Computed values

Y2MgSn2 (P4/mbm) was studied in GGA-PBE, where its mean atomic volume equals 26.6 Å^3/atom.
Ti2Mo2Hg (I4/mmm) was studied in DFT-LDA, where its mean atomic volume equals 16.0 Å^3/atom.
Within r2SCAN meta-GGA, HgSi2O4 (Imma) is found to have a mean atomic volume of 16.2 Å^3/atom.
Within r²SCAN+rVV10, Au1 Li1 S1 (No. 63) is found to have a mean atomic volume of 19.5 Å^3/atom. In the lab, Au1 Li1 S1 (Fddd) shows a volume of 18.69 Å³/atom (153 K, diffraction).
Cs2KBi (P63/mmc) was studied in r²SCAN+rVV10, where its mean atomic volume equals 51.7 Å^3/atom.
Within r²SCAN+rVV10, Cs2 Pd1 Sn6 (No. 189) is found to have a mean atomic volume of 36.1 Å^3/atom.
Within r2SCAN meta-GGA, Ag2 La1 Pd1 Y2 (No. 123) is found to have a mean atomic volume of 24.1 Å^3/atom.
AuGaS2 (R-3m) was studied in r²SCAN+rVV10, where its mean atomic volume equals 19.8 Å^3/atom.
Within r2SCAN meta-GGA, KSrH3 (R3c) is found to have a mean atomic volume of 20.9 Å^3/atom.
Within r2SCAN meta-GGA, Cu1 Ge1 Nb3 Ti1 (No. 5) is found to have a mean atomic volume of 16.3 Å^3/atom.
Bi1 La1 Lu1 O2 (No. 12) was studied in r²SCAN+rVV10, where its mean atomic volume equals 21.0 Å^3/atom.
K5NaC6O18 (P1) was studied in GGA-PBEsol, where its mean atomic volume equals 15.2 Å^3/atom.